{"compound": "Ti3ZnO", "space_group": "Cmcm", "system": "(011) surface", "method": "r2SCAN", "electron work function [eV]": 3.76}
{"compound": "Sc8PtIn23", "space_group": "#123", "method": "r2SCAN", "net magnetization [Bohr magnetons per atom]": 0.00}
{"compound": "TiNbC2", "space_group": "#166", "system": "(01-18) surface plane", "method": "r2SCAN", "remark": "on (01−18), O next to Ti, H to C", "EFS(H2O dissociation, adjacent fragments, r²SCAN) [eV]": -0.62}
{"compound": "Mn11Sn8", "space_group": "Pnma", "system": "(100) surface", "method": "r2SCAN", "H adsorption energy (r2SCAN) [eV]": -0.70, "Cl adsorption energy (r2SCAN) [eV]": -2.19, "difference in adsorption energies (H minus Cl) at the r²SCAN level [eV]": 1.49}
{"compound": "In3AlAs4", "space_group": "#215", "system": "(110) surface plane", "method": "HSE06, as a correction to r2SCAN+rVV10", "HSE06 ionization potential [eV]": 5.40, "E_vac − EC (HSE06) [eV]": 4.17}
{"compound": "GaAl3Sb4", "space_group": "#215", "system": "Co dopant on an Al site (Co_Al)", "method": "r2SCAN+rVV10, against HSE06's band edges", "acceptor ionization energy [eV]": 0.06, "depth of the deepest CTL from the closest band edge [eV]": 0.06}
{"compound": "PbPtBr6", "space_group": "#15", "system": "K dopant on a Pb site (K_Pb)", "method": "the study of a defect (r2SCAN+rVV10, against HSE06's band edges, with one trapped carrier's self-interaction removed)", "defect formation energy at mid-gap under the most favorable growth conditions [eV]": 0.75}
{"compound": "Ba3W2O9", "space_group": "#167", "method": "r2SCAN", "cell volume per atom [Å3/atom]": 14.9, "expt.": "volume 14.77 Å³/atom (diffraction)"}